Task: estimate the MACE-MPA-0+D3(BJ) (machine-learned potential) result for AlSbSiS (space group P3m1).
Answer: lowest optical phonon at the zone centre (negative if imaginary) 63.03 cm⁻¹

Q: What does DFT (r2SCAN) give for K₃Ag₃P₂ (space group R3̄m)?
A: The static dielectric constant is 12.

Task: estimate the PET-OMAD-S (machine-learned potential) result for HfSn₂GeO₈ (space group C2/m).
Answer: volume 11 Å³ per atom

Task: estimate the SevenNet-l3i5 (machine-learned potential) result for TiPt₂Ni (space group P4/mmm) (same cell size and shape as ZrPt₂Ni) (remark: without LO-TO splitting).
Answer: highest zone-center phonon frequency 179 cm⁻¹

Task: estimate the hybrid DFT (HSE06) result for Pb₅SnSe₃Te₃ (space group P3m1).
Answer: density 7.794 g/cm³, mean distance to the nearest neighbour 3.130 Å, lattice constant a 4.465 Å, lattice constant c 21.89 Å and mean distance from the Sn site to its 6 nearest neighbours 3.056 Å

Q: What does DFT (PBEsol) give for YIn₂AlN₄ (space group Pm) (remark: without LO-TO splitting)?
A: The highest zone-center phonon frequency is 678 cm⁻¹.

Q: What does optB88-vdW give for Tl₃In₂Cl₂Br₃ (space group Cm) (remark: doubtful: the cell and its end members may not have kept one structure)?
A: The energy of mixing from Tl5Cl2Br3 and In5Cl2Br3 in the C2/m structure is -0.437 meV/atom.

Task: estimate the PET-MAD-S 1.6 (machine-learned potential) result for CsAuZnTeSe (space group C2/m).
Answer: formation energy -0.8 eV per atom

Q: What does DFT (PBEsol) give for HfMoB₂ (space group Amm2)?
A: The resistivity at 300 K is 16 μΩ cm.

Task: estimate the hybrid DFT (HSE06) result for MgYCu4 (space group F-43m) (on the lattice of MgYCo4).
Answer: computed band gap 0.0 eV

Task: estimate the DFT (r2SCAN) result for ScMnGe (space group P-62m).
Answer: lattice constant a 6.844 Å, lattice constant c 3.881 Å, density 5.460 g/cm³, mean distance to the nearest neighbour 2.665 Å and mean distance from Sc to its 15 nearest neighbours 3.137 Å
In the lab, it shows a = 6.677 Å.

Task: estimate the PET-OMAD-S (machine-learned potential) result for Mg₆ZnAl (space group Pm3̄).
Answer: formation energy 0.0 eV per atom

Q: What does DFT (r2SCAN) give for Pt4Sb (space group I4/m)?
A: The volume is 16 Å³ per atom.

Task: estimate the DFT (PBEsol) result for ordered MgTe₀.₅S₀.₅ (space group Cm).
Answer: highest zone-centre vibration of the computed cell 332.8 cm⁻¹ and energy of mixing from MgTe and MgS in the F-43m structure 28.57 meV/atom

Q: What does DFT (PBEsol) give for In3GaP3Bi (space group Pmm2)?
A: The formation energy is -0.1 eV per atom.

Task: estimate the DFT (r2SCAN) result for Li₅PS (space group P4/mmm).
Answer: lattice constant a 4.054 Å, lattice constant c 5.965 Å, density 1.656 g/cm³ and mean distance to the nearest neighbour 2.488 Å